DFT results

compound & symmetry & system & method & theoretical band gap [eV] & measured \\
\hline
ordered PbS$_{0.25}$Se$_{0.5}$Te$_{0.25}$ & C2/m, monoclinic & uniaxial [010] strain of -1% & LDA (VWN) & 0.2 & - \\
ordered ZnIn$_{0.5}$Ga$_{1.5}$O$_4$ & R-3m, rhombohedral & constrained to the Zn$_2$InAl$_3$O$_8$ lattice & DFT (PBE) & 2.4 & - \\
Nb3Sb & Pm-3n & +2% biaxial strain in the (111) plane & DFT (PBEsol) & 0.0 & unstrained Nb3Sb (A15, Pm-3n): band gap 0 eV (a metal, no gap) \\
ordered MoS$_{0.5}$Se$_{1.5}$ & - & nanosheet & r2SCAN meta-GGA & 1.6 & - \\
fluorite CdF2 & Fm-3m & at 8 GPa & HSE06@PBE & 5.3 & CdF2 (Fm-3m) at ambient pressure: band gap 7.8 eV (an indirect gap, at an unstated temperature) \\
ordered Mg$_{0.5}$Cd$_{0.25}$Zn$_{0.25}$Te & Pm, monoclinic & - & PW91 & 1.3 & - \\
copper aluminum selenide & R-3m, rhombohedral & - & r2SCAN meta-GGA & 1.3 & CuAlSe2 (I-42d): band gap 2.6 eV \\
ThNi$_2$ intermetallic & P6/mmm, hexagonal & - & r²SCAN+rVV10 & 0.0 & - \\
ordered AlP$_{0.25}$As$_{0.75}$ & R3m, rhombohedral & constrained to the Ga$_4$PAs$_3$ lattice & r2SCAN meta-GGA & 1.8 & - \\
ordered Ge$_{0.25}$Sn$_{0.75}$S$_{1.25}$Se$_{0.75}$ & Pm, monoclinic & - & PBE0@PBE & 1.8 & - \\
cuprite red copper oxide & - & P = 6 GPa & GW (G0W0@PBEsol) & 1.1 & Cu2O (cubic, Pn-3m) at ambient pressure: band gap 2.17 eV (298 K) \\
lonsdaleite (carbon) & P6$_3$/mmc, hexagonal & ε$_{biax}$ = +2% in the (0001) plane, all other strains zero & HSE06@PBE & 4.5 & unstrained C (diamond, Fd-3m): band gap 5.45 eV \\
AlGeHfN & P-6m2, hexagonal & P = 1.5 GPa & DFT-LDA & 0.0 & - \\
Mg$_2$CdZn$_3$Se$_6$ (magnesium cadmium zinc selenide) & P3m1, trigonal & -0.5% biaxial strain parallel to (11-20) & PBE0@PBE & 2.8 & - \\
ordered Ga$_{0.75}$Al$_{0.25}$N & P3m1, trigonal & - & r2SCAN meta-GGA & 2.6 & Ga0.75Al0.25N (alloy, amorphous): optical gap 4.1 eV (film, from transmission cutoff near 300 nm, UV-visible transmission) \\
orthorhombic lanthanum scandium oxide & - & - & DFT (PBEsol) & 3.9 & band gap 6.0 eV (onset of optical conductivity) \\